DFT results

Compound; Symmetry; Case; Functional; Remark; Result; lab value
MnTe; F-43m; (331) surface; r2SCAN+rVV10; may be polar; surface energy 0.58 J/m2; -
InAlTe₂; P3m1, No. 156; -; G0W0 from r2SCAN (with r2SCAN's spin-orbit coupling added); -; "theoretical least direct gap by G0W0 with spin-orbit coupling 1.14 eV; theoretical excess of the least direct gap over the band gap by G0W0 with spin-orbit coupling 0.09 eV"; -
TaVGe₂; Pm, No. 6; -; r²SCAN; -; theoretical band gap 0.00 eV; -
CaY₂H₆; Immm, No. 71; -; r2SCANh; -; theoretical band gap 0.00 eV; -
Y2TiN2; P63/mmc; -; r²SCAN; -; formation energy -1.33 eV/atom; -
Ca₃MgFe₄Sn₁₂; P4₂/mmc, No. 131; -; r²SCAN; -; volume 23.0 Å³/atom; -
W2Be2C3; P63/mmc; -; r²SCAN; -; formation energy -0.05 eV/atom; -
CaRuO₄; I4₁/amd, No. 141; -; HSE; -; theoretical band gap 2.42 eV; -
Lu₂MnO₄; P2₁/c, No. 14; -; r2SCAN+U; -; magnetic moment 0.00 μB/atom; -
Zn₂Ti₃O₈; P2₁/c, No. 14; -; DD-RSH-CAM with spin-orbit coupling; -; theoretical excess of the least direct gap over the band gap by DD-RSH-CAM 0.03 eV; -
TlAuSe₂; P4/mbm, No. 127; -; r2SCAN+rVV10; -; volume 26.6 Å³/atom; -
Sb₂Se₃ (diantimony triselenide); C2/m, No. 12; -; r2SCAN+rVV10; -; formation energy -0.27 eV/atom; Sb2Se3 (Pnma): formation enthalpy = -128.7 kJ/mol (298.15 K)
ScIn3Se6; R3m; -; r2SCAN+rVV10; -; "density 5.39 g/cm³; energy above competing phases 25 meV/atom; cohesive energy 3.81 eV/atom"; -
MoSi₂O₇; P4bm, No. 100; -; r2SCAN+rVV10; -; "density 2.91 g/cm³; energy above competing phases 74 meV/atom; cohesive energy 6.15 eV/atom"; -
BaLuAgTe₃; P2₁/m, No. 11; -; r2SCAN+rVV10; -; formation energy -1.42 eV/atom; -
Hg₅GaP₂O; Pna2₁, No. 33; -; r2SCAN+rVV10; -; "density 9.56 g/cm³; energy above competing phases 90 meV/atom; cohesive energy 2.24 eV/atom; states at Fermi level 0.04 per eV per atom"; -
MgSc₂S₄ (magnesium scandium sulfide); Imma, No. 74; -; r²SCAN; -; "density 2.84 g/cm³; cohesive energy 5.10 eV/atom"; -
GdNbSiN₄; Pna2₁, No. 33; -; r²SCAN; the magnetic order is undecided; magnetic moment 1.00 μB/atom; -
SrNbWTe₅; P1, No. 1; -; r²SCAN; -; "density 6.75 g/cm³; energy above competing phases 42 meV/atom; cohesive energy 4.16 eV/atom; states at Fermi level 0.23 per eV per atom"; -
Mg₃B₇O₁₃Cl; F4̄3c, No. 219; -; HSE; -; theoretical least direct gap 7.98 eV; -
ScGeO2(BO3); P21/c; -; r²SCAN; -; volume 9.7 Å³/atom; -
Ba₃Sb₂P₄; P2₁/c, No. 14; -; r²SCAN; -; "density 4.59 g/cm³; energy above competing phases 68 meV/atom; cohesive energy 3.65 eV/atom"; -
V₉Mn₁₂InGa₂; I4/mmm, No. 139; (0 0 1) face; r²SCAN; -; surface energy 1.78 J/m2; -
SeO; P1; -; r2SCAN+rVV10; -; "density 4.51 g/cm³; energy above competing phases 25 meV/atom; cohesive energy 3.32 eV/atom; states at Fermi level 0.06 per eV per atom"; -
Mn₄Ni₂Cu₂N; I4/mmm, No. 139; -; r²SCAN; -; "density 7.46 g/cm³; energy above competing phases 100 meV/atom; cohesive energy 4.07 eV/atom; states at Fermi level 0.35 per eV per atom"; -
CsPbVSe4; Pnma; -; r2SCAN+rVV10; -; volume 32.0 Å³/atom; -
NaTl3Lu2Mn2Sc2S10; P3m1; -; r²SCAN; -; bulk modulus 55 GPa; -
AlVO₃; R3c, No. 161; -; classical Monte Carlo in a field (on HSE06's couplings and r2SCAN+U's moments); -; "peak entropy change in 5 T per volume 66 mJ/(cm³ K); peak entropy change in 5 T 14.8 J/(kg K)"; -
B2 caesium auride; -; start: HSE06; GW (G0W0 from HSE06); -; theoretical band gap 2.35 eV; band gap = 2.5 eV
SrNd₂ZnO₅; P4/ncc, No. 130; nonmagnetic calculation; r²SCAN; -; volume 14.3 Å³/atom; -
MgRu₂Te₅; Pmn2₁, No. 31; -; r2SCAN+rVV10; -; volume 24.6 Å³/atom; -
Cr₂GeC (chromium germanium carbide); P6₃/mmc, No. 194; -; GGA-PBEsol; -; formation energy -0.16 eV/atom; -